Computed values

CuNiO2 (Pmmm) was studied in HSE06 (remark: doubtful: it relaxed to a cell whose proportions differ from the given one's by over 8%), where its volume equals 9.4 Å³/atom. ZnC4H4Se3S (P1) was studied in PBEsol (remark: doubtful), where its hole mass (harmonic mean over directions) equals 2.045 m_e. Ba3SSe2 (P-3m1) was studied in PBEsol, where its static dielectric constant equals 14.1. Fr5HBr4 (I4/m) was studied in PBEsol, where its elastic constant C33 equals 28.00 GPa, its elastic constant C44 equals 2.84 GPa, its Poisson's ratio (Hill average) equals 0.285, its longitudinal speed of sound in a polycrystal equals 1.876 km/s, its transverse speed of sound in a polycrystal equals 1.029 km/s and its elastic Debye temperature equals 94.95 K. Within mBEEF, HfMoS3Te (P3m1) (at 3 GPa) is found to have a density of states within about 0.2 eV of the Fermi level of 0.615 states/eV per atom. Within PBEsol, LaIrBiO6 (P312) (remark: without LO-TO splitting) is found to have a highest zone-center phonon frequency of 671 cm-1. B-Ta2O5 (C2/c) (-0.5% biaxial strain in the (001) plane) was studied in r2SCAN, where its longest distance from O to its first shell of neighbours equals 2.162 Å and its strain normal to the (001) plane equals 0.393 %. Within HSE06, Ni2AuCu (Cmmm) (remark: doubtful) is found to have a volume of 13.7 Å³/atom. SrCaS2 (R-3m) was studied in LDA (VWN), where its hole mass (harmonic mean over directions) equals 0.487 m_e. Within vdW-DF-cx, YGe2TaO8 (I-4m2) is found to have a volume of 12.1 Å³/atom. MnCo5Pt2 (I4/mmm) was studied in r2SCAN (remark: without LO-TO splitting), where its highest zone-center phonon frequency equals 288 cm-1. PbMg2CdZn2Se6 (Cm) was studied in HSE06 (remark: doubtful: the cell and its end members may not have kept one structure), where its energy of mixing from PbCd3Zn2Se6 and PbMg3Zn2Se6 in the Cm structure equals -2.449 meV/atom. Within r²SCAN+D3(BJ), ilmenite-type MgGeO3 (R-3) (remark: without LO-TO splitting) is found to have a highest zone-center phonon frequency of 723 cm-1. When it is measured, the highest zone-centre phonon is 722 cm⁻¹ (powder, Raman and infrared spectroscopy). Cu3ZnAl2 (P4/mmm) was studied in HSE06, where its calculated band gap equals 0.00 eV. Y3Au2In (P4/mmm) (under biaxial strain of -2% in the (100) plane) was studied in HSE06, where its lowest optical phonon at the zone centre (negative if imaginary) equals 47.74 cm⁻¹. YZnNiGe2 (I-4m2) was studied in HSE03, where its calculated band gap equals 0.00 eV. Within HSE06+D3, GaSBr (C2/m) (keeping the AlSBr lattice) (remark: without LO-TO splitting) is found to have a highest zone-center phonon frequency of 369 cm-1. CdZn2In2O6 (R3m) (under biaxial strain of -1.5% in the (11-20) plane) was studied in PBEsol, where its volume equals 13.2 Å³/atom. Within HSE06, Sc2Hf2O7 (C2/m) is found to have a calculated smallest direct gap of 6.277 eV. Within r2SCAN, Co5Al2In (I4/mmm) is found to have a formation energy of -0.14 eV/atom. Ta2Co (I4/mcm) (under biaxial strain of -1% in the (110) plane) was studied in MS0, where its calculated band gap equals 0.00 eV. Experimentally, unstrained Ta2Co (C16, I4/mcm) has a band gap of 0 eV (a metal, no gap). Within optB88-vdW, CoSi (Pnma) (under biaxial strain of -1.2% in the (001) plane) is found to have a volume of 11.6 Å³/atom. Within r2SCAN, ZnAlSbTe (R3m) is found to have a mean electron effective mass of 0.14 m_e. Within r2SCAN, Si6MoWCo4 (I4/mmm) is found to have a density of 8.175 g/cm³, a mean distance to the nearest neighbour of 2.439 Å, a lattice constant a of 4.052 Å, a lattice constant c of 16.92 Å and a mean distance from the Si site to its first shell of neighbours of 2.610 Å.